Crystal, Space group, System, Functional, Remark, Result, expt.
TlAlPAs, Cm, -, MACE-MPA-0 (machine-learned potential), -, B0 66 GPa, -
Al₄Co₄TaTi₃, Pmm2, biaxially strained by +1% in the (001) plane, PET-OMat-S (machine-learned potential), -, V/N 14 Å3/atom, -
Ta2WCo5, Pmmm, at 4 GPa, r2SCAN, -, maximum first-shell bond length around cobalt 2.712 angstrom; relative volume variation -1.441 %, -
BaSrLi2Sb2, P-3m1, -, PET-MAD-S 1.6 (machine-learned potential), -, B0 32 GPa, -
La₂O₃, Pnma, biaxially strained by -1% in the (100) plane, HSE06, -, theoretical lowest direct band-gap energy E_dir 4.074 eV, "La2O3 (C-form, Ia-3): optical gap = 5.6 eV (film, onset of strong absorption, UV absorption edge)"
PbNiK₂O₄, P2/m, magnetic moments reversed on every other (001) plane, r2SCAN, -, unit-cell parameter a 5.559 angstrom; b-axis length 3.326 angstrom; c-axis length 6.308 angstrom; ρ 6.070 g cm⁻³; average nearest-neighbor distance ⟨dNN⟩ 2.264 angstrom, -
VPt2S6, R-3, spins alternating (10-10) planes, mBEEF, doubtful: it includes the strain energy of another functional's geometry, ΔE with respect to the FM-initialized state -124.0 meV per V atom, -
InNi₃Ag, P1̄, -, PET-OMat-S (machine-learned potential), -, B0 125 GPa, -
CdI₃, C2, biaxially strained by +1.6% in the (100) plane, mBEEF, -, hole effective mass (harmonic mean over directions) 1.744 m_e; median photon energy of the optical transitions 5.319 eV, -
V₃Mo₅, Cmmm, -, PBEsol, -, reflectance at 589 nm 58.18 %; 193 nm refractive index 0.744, -
C4Cl3CoO4Si, R3, -, r²SCAN+D3(BJ), -, frequency of the lowest Γ-point optical mode (negative values denote imaginary frequencies) 55.00 cm-1, -
TaS₂, R3̄m, -, rev-vdW-DF2, -, V/N 20 Å3/atom, TaS2 (Fmm2): volume = 35.06 Å³/atom (diffraction)
ZrS₃, Cmcm, uniaxially strained by +0.5% along [001], GFN1-xTB (tight binding), doubtful: it relaxed to a cell whose proportions differ from the given one's by over 8%, V/N 19 Å3/atom, -
La2Cu2PbSn, P-6m2, -0.8% biaxial strain in the (0001) plane, PET-OMAD-S (machine-learned potential), -, V/N 24 Å3/atom, -
Ga2Si2S7, C2/m, -, PBEsol, -, formation energy per atom -0.4 eV atom⁻¹, -
Ru₇GeSi₆, P4/mmm, -, MACE-MPA-0 (machine-learned potential), -, V/N 13 Å3/atom, -
ZnCdCaSi₂, I4̄m2, -, r2SCAN, -, formation energy per atom -0.2 eV atom⁻¹, -
Fe₂SmBaO₅, P4/mmm, -, r2SCAN, -, net spin moment 1.6 Bohr magnetons per atom, -
Cu₃Sb₄, C2/m, at 7.5 GPa, LDA, -, electronic DOS in a window of about ±0.2 eV centered on the Fermi energy 0.350 states/eV per atom, -
AlPdMg₂, P6₃/mmc, -, LDA, doubtful: it includes the strain energy of another functional's geometry, formation energy per atom -0.5 eV atom⁻¹, -
K₂O₈IBr, I4̄m2, -, LDA, -, average electron effective mass 0.45 m_e, -
AgNaS, Cmme, -, PBEsol, -, V/N 24 Å3/atom, -
ReUB₃, P6₃/mmc, biaxially strained by +3.6% in the (0001) plane, mBEEF, -, electronic DOS in a window of about ±0.2 eV centered on the Fermi energy 0.816 states/eV per atom; strain energy 54.86 meV per atom; ⟨σ∥⟩ (tension positive) 20.96 GPa, -
GaCoMn₂, P4/mmm, -, PBEsol, -, average electron speed at the Fermi level 2.675 10⁵ m/s; electron spin polarization in an energy window around EF -10.69 %; maximum site-projected spin moment 2.877 Bohr magnetons; mL (most magnetic element) 0.016 Bohr magnetons, -